Compound	Space group	Case	experimental value	Functional	Remark	Result
PdAuSn$_{8}$ intermetallic	C222	-0.8% [010] uniaxial strain	-	DFT-PBEsol	doubtful	N(E) within ~0.2 eV of E$_{F}$ 0.414 states/eV per atom; strain energy 0.166 meV atom⁻¹
Sc$_{3}$SbTe$_{6}$	-	two-dimensional structure	-	DFT-HSE06	-	calculated band-gap energy 1.45 eV
ReWS$_{3}$Te	P2$_{1}$/m	-	-	r2SCAN+rVV10	-	N(E) within ~0.4 eV of E$_{F}$ 0.356 states/eV per atom
Cd$_{3}$HgS$_{3}$Se	P3m1	-	-	DFT-PBE	-	wavenumber of the lowest-lying optical phonon at the Brillouin zone centre (negative if imaginary) 24.98 1/cm
indium aluminum phosphide In$_{3}$AlP$_{4}$	Cm	constrained to the Ga$_{3}$AlP$_{4}$ lattice	-	DFT-r2SCAN	-	electron effective mass 0.33 m₀
InGaPSb	Pmm2	-1% biaxial strain in the (001) plane	-	DFT-r2SCAN	-	atomic volume 26.9 Å³ per atom
ZrGeSi$_{2}$N$_{4}$O$_{2}$	P1	-	-	LAK	doubtful	electron effective mass 1.08 m₀
Ge$_{3}$Si$_{3}$N$_{8}$	P$\bar{6}$	biaxially strained by +0.75% in the (0001) plane	-	DFT-PBE	-	out-of-plane strain ε$_{⊥}$ for the (0001) orientation -0.292 %
Sr2SnZrO6	I4/m	-	-	MACE-MPA-0 (machine-learned potential)	-	heat of formation -2.90 eV/atom
W$_{3}$TaS$_{7}$Se	P3m1	biaxially strained by -3% in the (0001) plane	-	PBE+D3(BJ)	-	calculated band-gap energy 0.00 eV
lead tin oxide PbSnO$_{2}$	Cmc2$_{1}$	-	-	r2SCAN+rVV10	-	atomic volume 17.9 Å³ per atom
BiSbS3	Immm	at 6 GPa	-	rev-vdW-DF2	-	N(E) within ~0.2 eV of E$_{F}$ 0.316 states/eV per atom
ZnCdSeTe	P3m1	+2.4% [11$\bar{2}$0] uniaxial strain	-	DFT-PBEsol	-	mean transverse normal strain -0.798 %
YTaAg$_{2}$Cu$_{8}$ intermetallic	R3m	biaxially strained by +1% in the (0001) plane	-	SevenNet-l3i5 (machine-learned potential)	-	atomic volume 14.5 Å³ per atom
β-Ti	-	-	volume 17.68 Å³/atom (298 K, diffraction)	DFT-PBE	-	atomic volume 17.2 Å³ per atom
TiGeSi	C2/c	+1% [100] uniaxial strain	-	DFT-PBE	-	atomic volume 15.3 Å³ per atom
CoIr	R-3m	on the lattice of CoFe	-	DFT-r2SCAN	doubtful	net spin moment 0.78 μ_B/atom
hexagonal BN	-	-1.5% [1$\bar{1}$00] uniaxial strain	-	DFT (LDA)	-	strain energy 5.370 meV atom⁻¹; axial stress under uniaxial loading (tensile positive) -13.10 GPa
molybdenum boride MoB$_{4}$	Immm	-	-	rev-vdW-DF2	-	N(E) within ~0.4 eV of E$_{F}$ 0.098 states/eV per atom
AlB$_{3}$N$_{3}$P	Pmm2	-	-	revPBE+D3(BJ)	-	calculated band-gap energy 1.55 eV
Sb2S3	C2/m	-4.5% uniaxial strain along [100]	unstrained Sb2S3 (Pnma): band gap 1.7 eV (0 K)	GW (G0W0@PBE)	-	calculated band-gap energy 1.19 eV
indium aluminum nitride InAlN$_{2}$	P$\bar{6}$m2	-	Al0.5In0.5N (alloy, wurtzite, P63mc): optical gap 2.56 eV (film, sputtered on sapphire, degenerate n-type 10^20-10^21 cm-3, Burstein-Moss shifted)	DFT-r2SCAN	-	calculated band-gap energy 1.17 eV
Ru2FeTa	Fm-3m	-	-	revPBE	doubtful: it includes the strain energy of another functional's geometry	heat of formation -0.20 eV/atom
Pd$_{2}$Ni$_{5}$ intermetallic	C2/m	spin polarisation off	-	DFT-r2SCAN	-	calculated band-gap energy 0.00 eV